Simulation summary

When In2Ga2AsP3 [R3m] is calculated with DFT (r2SCAN), the formation energy is -0.3 eV/atom. When As1 Cs1 Li1 Na1 [R3m] is calculated with DFT-PBEsol, the formation energy is -0.4 eV/atom. We ran DFT (r2SCAN) on Mg5Se2Te3 [I-4m2] and found that its formation energy is -1.2 eV/atom. When Ge2 N1 Sc2 Y2 [I4/mmm] is calculated with BEEF-vdW, the formation energy is -1.2 eV/atom. When Be1 Bi4 Si2 Zn1 [I4̄] is calculated with hybrid DFT (HSE06), the formation energy is 0.2 eV/atom. When F5 In1 Ti1 [Imm2] is calculated with DFT (LDA) (remark: doubtful: it includes the strain energy of another functional's geometry), the formation energy is -3.0 eV/atom. We ran DFT-PBEsol on Ag1 Ge3 Sr1 [I4mm] and found that its formation energy is -0.3 eV/atom. When Hg2 S4 Sn1 Zn1 [I4̄2m] is calculated with r2SCAN+rVV10+SOC, the formation energy is -0.4 eV/atom. We ran hybrid DFT (HSE06) on Ag2 Al1 Ba1 Sn1 [Imm2] (remark: doubtful: it includes the strain energy of another functional's geometry) and found that its formation energy is -0.3 eV/atom. When Ge2 Hg1 Pd1 Y1 [I4̄m2] is calculated with hybrid DFT (HSE06), the formation energy is -0.6 eV/atom. We ran DFT (r2SCAN) on Mg2CuIn [Cmmm] and found that its formation energy is 0.0 eV/atom. When Ca3 Pb2 Se6 Sn1 [C2/m] is calculated with DFT (LDA) (remark: doubtful: it includes the strain energy of another functional's geometry), the formation energy is -1.3 eV/atom. We ran DFT-PBEsol on Ba4Te3Se [Pm-3m] and found that its formation energy is -1.8 eV/atom. We ran DFT-PBEsol on Ge1 Pd1 Si1 Zr1 [Pmn2₁] and found that its formation energy is -0.7 eV/atom. When Ag1 Cu1 Se4 Si1 Zn1 [I4̄] is calculated with MS2 (remark: doubtful: it includes the strain energy of another functional's geometry), the formation energy is -0.3 eV/atom. We ran r2SCAN+SOC on Mo1 Nb1 Pd4 [Pmmm] and found that its formation energy is -0.3 eV/atom. We ran DFT (r2SCAN) on Hg2 S1 Se1 [P6₃mc] and found that its formation energy is -0.2 eV/atom. We ran DFT (LDA) on CsLiZrF6 [P312] and found that its formation energy is -3.6 eV/atom. We ran DFT (r2SCAN) on Hg8 Se1 Te7 [P3m1] and found that its formation energy is -0.2 eV/atom. In experiments on Al2 Cd1 O4 (Fd-3m), the formation enthalpy is -1917 kJ/mol, or -2.838 eV/atom (298 K, Kubaschewski's thermochemical tables). When Al2 Cd1 O4 [Pnma] is calculated with DFT (r2SCAN), the formation energy is -2.7 eV/atom. When Au1 Cu3 N1 [Pm3̄m] is calculated with r2SCAN+SOC, the formation energy is 0.2 eV/atom. We ran r2SCAN+rVV10 on Co3 Nb1 Ti4 [P4/mmm] (remark: doubtful: the cells may be in different spin or electronic states, so their differences needn't come from the stated change) and found that its formation energy is -0.3 eV/atom. We ran r2SCAN+D3(BJ)-ATM on Al1 Na3 P2 [Ibam] and found that its formation energy is -0.7 eV/atom. We ran optPBE-vdW on Ba4 In1 Sb4 Tl3 [Cm] and found that its formation energy is -0.7 eV/atom.